First-principles data

cubic Ca3Ni6Ge2 (Im-3m) by r2SCAN → elongation of the equilibrium crystal shape 1, flatness of the Wulff polyhedron 1, mean specific surface energy of the Wulff polyhedron 1.137 J/m2, formation energy at a particle size of 5 nm -0.184 eV/atom, sphericity of the Wulff shape 0.94
trigonal Pb3Zn3V2TeO14 (P321) by HSE06 → calculated minimum direct band gap 4.78 eV
ScZr4Te8 (R-3m) by r2SCAN+rVV10 → magnetic moment 0.00 μ_B/atom
cubic Bi12SnO20 (I23), bismuth-site nickel (Ni_Bi) by the study of a defect (r2SCAN, against HSE06's band edges) → formation energy of the defect with the Fermi level at mid-gap, under growth conditions that favour it 1.53 eV
LiNbO3-type zinc metagermanate (R3c), (01-15) slab by r2SCAN (remark: may be polar) → surface energy per unit area 1.55 J/m2
Zn6GeSi2Se12 (I-42m) by r2SCAN → volume per atom 24.2 A^3/atom
orthorhombic CuScSnS3 (Cmc21), (110) slab by r2SCAN → surface energy per unit area 0.46 J/m2
orthorhombic LuSc2 (Cmcm) by r2SCAN+rVV10 → highest magnetic moment on any atom 0.46 Bohr magnetons, μ_0M_s 0.29 T, absolute spin polarisation at the Fermi level 11 %, FM stabilisation energy against the most favourable competing order 11 meV per magnetic atom
tetragonal CeNiCuGe2 (P4/nmm) by r2SCAN (remark: the magnetic order is undecided) → highest magnetic moment on any atom 0.82 Bohr magnetons, μ_0M_s 0.00 T, absolute spin polarisation at the Fermi level 0.00 %
orthorhombic K2Pd3Se4 (Fddd), neutral selenium vacancy (V_Se) by r2SCAN → vacancy-induced Δμ_tot 0.00 Bohr magnetons
tetragonal ScGeO (P4/nmm) by r2SCAN+rVV10 → elongation of the equilibrium crystal shape 1.01, flatness of the Wulff polyhedron 1, surface area fraction of the dominant form on the equilibrium crystal shape 65 %, mean specific surface energy of the Wulff polyhedron 1.11 J/m2, formation energy at a particle size of 5 nm -2.155 eV/atom, sphericity of the Wulff shape 0.91
trigonal Sr3Ga3Ge2SbO14 (P321) by r2SCAN → volume per atom 13.6 A^3/atom
cubic Ni2VGa (Fm-3m) by r2SCAN → calculated bandgap 0.00 eV
monoclinic YRuSi2 (P21/m) by r2SCAN → formation energy -0.90 eV/atom
η-Ta2N3, (101) slab by r2SCAN (remark: on (101), next to N and Ta) → activation barrier Ea for H2(ads) dissociation calculated with the r2SCAN functional 0.39 eV, Ea(H2(g) dissociative adsorption, r2SCAN) 0.244 eV, H2 dissociated-state energy with the fragments next to each other (r2SCAN meta-GGA) -1.04 eV, r2SCAN TS energy for H2 dissociation relative to the gas-phase molecule and clean surface 0.24 eV
B1 lead monotelluride, (210) slab by r2SCAN+rVV10 → surface energy per unit area 0.43 J/m2
orthorhombic RaTm2O4 (Cmcm) by r2SCAN → formation energy -3.54 eV/atom
orthorhombic YNi4Pt (Cmmm) by r2SCAN → formation energy -0.47 eV/atom
CsNiFeF6 (Imma) by r2SCAN+U → B0 60 GPa
rhombohedral Pd3AuBi6Sb2 (R-3) by r2SCAN+rVV10 → volume per atom 25.4 A^3/atom
monoclinic Al4TiO8 (C2/m) by r2SCAN → magnetic moment 0.00 μ_B/atom
tetragonal Tl2AsSe (P4/mmm) by r2SCAN → B0 53 GPa
hexagonal TaRu3 (P-6m2) by r2SCAN → formation energy 0.04 eV/atom
LiInF4 (Pbcn) by HSE06 → volume per atom 11.8 A^3/atom [experimental value: volume 11.54 Å³/atom (diffraction)]
Au(SeO3)Br (P-1) by r2SCAN+rVV10 → formation energy -0.49 eV/atom
triclinic Cs8Mg3Cd(SeO4)8·24H2O (P-1) by HSE06 → calculated bandgap 6.10 eV
Cr16Ta15NbO88 (R3m) by r2SCAN+rVV10 → magnetic moment 0.00 μ_B/atom
tetragonal Cu4SiP8 (I41/a) by r2SCAN+rVV10 → formation energy -0.18 eV/atom
monoclinic Mn8FeNi9Al18 (C2/m) by r2SCAN → volume per atom 12.7 A^3/atom
monoclinic ZnBeSi2N4 (Pc) by the study of doping limits (r2SCAN, against HSE06's band edges) → VBM-referenced Fermi energy at the hole-doping limit 1.83 eV, upper limit of the Fermi level under n-type doping, measured down from the CBM 1.88 eV, larger of the n-type and p-type doping limits 1.88 eV
orthorhombic scandium sesquiselenide (Fddd) by HSE06 → calculated minimum direct band gap 1.48 eV, calculated band gap with SOC 1.30 eV, density 4.48 g/cm³, decomposition energy (negative if stable) -120 meV atom⁻¹ [experimental value: band gap 2.13 eV, density 4.55 g/cm³ (Sc2S3 type, orthorhombic, 298 K)]
hexagonal MnZn15 (P-6m2) by r2SCAN → B0 95 GPa